First-principles data

Zn2HfSiO6 (R3); r2SCAN (remark: without LO-TO splitting); top optical phonon: 809 cm-1
TaMo5 (Cmmm); HISS (remark: without LO-TO splitting); top optical phonon: 305 cm-1
AuCuIn2Se4 (I-4); PET-OMAD-S (machine-learned potential) (remark: without LO-TO splitting); top optical phonon: 204 cm-1
CdInPS (R3m); PBEsol (remark: without LO-TO splitting); top optical phonon: 313 cm-1
Sn2Pb3Si3 (Cmm2); PBEsol (remark: without LO-TO splitting); top optical phonon: 371 cm-1
Cd3Zn2Te5 (Imm2); r2SCAN (remark: without LO-TO splitting); top optical phonon: 177 cm-1
HfZr2CN2 (I4mm); PBEsol (remark: without LO-TO splitting); top optical phonon: 571 cm-1
CsNaPdH2 (I4mm), -1.5% biaxial strain in the (001) plane; r2SCAN (remark: without LO-TO splitting); top optical phonon: 1755 cm-1
cubic aluminum arsenide, +1% biaxial strain in the (111) plane; PBEsol+D4 (remark: without LO-TO splitting); top optical phonon: 356 cm-1; vs expt.: unstrained AlAs (zinc blende, F-43m): highest zone-centre phonon 363 cm⁻¹ (Raman)
WMo2Se2Te4 (P3m1), -2% biaxial strain in the (0001) plane; r2SCAN+rVV10 (remark: without LO-TO splitting); top optical phonon: 301 cm-1
Na2Se5 (C2/m); SevenNet-l3i5 (machine-learned potential) (remark: without LO-TO splitting); top optical phonon: 232 cm-1
Ir4S3OCl4 (P3m1); rVV10 (remark: without LO-TO splitting); top optical phonon: 457 cm-1
scheelite lutetium orthovanadate; r2SCAN (remark: without LO-TO splitting); top optical phonon: 843 cm-1; vs expt.: highest zone-centre phonon 830 cm⁻¹ (Raman)
Ta2WNb (F-43m); PET-OMAD-S (machine-learned potential) (remark: without LO-TO splitting); top optical phonon: 208 cm-1
Sc2GeTe (P6_3/mmc); MACE-MPA-0 (machine-learned potential) (remark: without LO-TO splitting); top optical phonon: 246 cm-1
ZrIrCuAl (F-43m); r2SCAN (remark: without LO-TO splitting); top optical phonon: 267 cm-1